First-principles data

Calculations on Cs2SnGeI6 (space group Fm-3m) with hybrid DFT (HSE06) yield a calculated energy gap of 0.60 eV. In experiments on Cs2SnGeI6 (alloy, R3m), the band gap is 1.5 eV (film, optical absorption).
Calculations on FeOF (space group P21/c) with DFT (r2SCAN) yield an average on-site plus induced spin moment μ_s per Fe of 4.66 Bohr magnetons.